First-principles data

## yttrium nickel aluminum silicide Y2Ni4AlSi3 in P-4m2, #115, -1.6% biaxial strain in the (001) plane
DFT (PBEsol) results
average volume per atom: 14.5 A^3/atom

## CsCl-type NiO
DFT (r2SCAN) results
remark: not the ground state
average volume per atom: 8.7 A^3/atom
expt.: NiO (Fm-3m): volume = 9.08 Å³/atom (diffraction)

## Sr2ZrPbO6 in Pmna
TM results
average volume per atom: 14.5 A^3/atom

## WIn2OF5 in I4mm, #107, at 3 GPa
DFT (PBEsol) results
average volume per atom: 15.9 A^3/atom

## C4H16Cl6N2Pt in Immm, #71, at 8 GPa
rVV10 results
average volume per atom: 9.8 A^3/atom

## D019 Ti3In in P6_3/mmc, #194, +1% biaxial strain in the (0001) plane
MS2 results
average volume per atom: 18.0 A^3/atom

## intermetallic Mo2NiCuAl6 in Amm2, #38
DFT (r2SCAN) results
average volume per atom: 14.0 A^3/atom

## GaAl2Sb3 in P3m1
SevenNet-l3i5 (machine-learned potential) results
average volume per atom: 30.1 A^3/atom

## molybdenum manganese indium carbide Mo3MnIn2C2 in P3m1, #156
DFT (r2SCAN) results
average volume per atom: 14.4 A^3/atom

## intermetallic Fe5Cu2Ni in R-3m, #166
DFT (PBEsol) results
average volume per atom: 11.3 A^3/atom

## lead tin telluride PbSnTe2 in P4/mmm, #123
DFT (r2SCAN) results
average volume per atom: 33.7 A^3/atom

## intermetallic BaPb in P-1, #2
HISS results
average volume per atom: 38.0 A^3/atom